A neutral vacancy on the Al sublattice (V_Al) in Mg2NiAl3 (P6_3/mmc, No. 194) (36-atom supercell, elemental reference states) was studied in r2SCAN+rVV10 (remark: doubtful: it includes the strain energy of another functional's geometry), where its defect formation energy equals 1.1 eV. Within DFT-HSE06, Be replacing Te (Be_Te) in TeO3 (R-3c, No. 167) (on 1 of 8 sublattice sites) (remark: doubtful) is found to have a theoretical maximum gap around the Fermi energy of 1.137 eV. Experimentally, undoped TeO3 (VF3-type rhombohedral (phase I, beta-TeO3), R-3c) has a band gap of 3.25 eV (powder). A substitutional In atom (In_Fe) in Fe (I4/mmm, No. 139) (on 1 of 36 sublattice sites) was studied in DFT-PBEsol (remark: doubtful), where its mean dopant-site bond length (CN = 12) equals 2.577 Å. Within vdW-DF2, Ge substituting for N in MgCN2 (R-3m) (1 in 32) (remark: doubtful: it includes the strain energy of another functional's geometry) is found to have a substitutional energy of 6.4 eV. Within optB88-vdW, BaI4(100) (P-1, No. 2) (slab thickness = 11.5 Å) (remark: doubtful: it includes the strain energy of another functional's geometry) is found to have a surface energy of 0.3 J m⁻². The (10-10) surface of La2Rh3Zn (P63/mmc) (14.5 Å film) was studied in r2SCAN+SOC (remark: doubtful: it includes the strain energy of another functional's geometry), where its surface energy equals 1.3 J m⁻². LuPb2(101) (I4/mmm, No. 139) (slab thickness = 14.5 Å) was studied in PET-MAD-S 1.6 (machine-learned potential), where its surface energy equals 0.6 J m⁻². Within DFT-PBEsol, MgIn2(001) (C2/c, No. 15) (slab thickness = 13.7 Å) is found to have a surface energy of 0.7 J m⁻².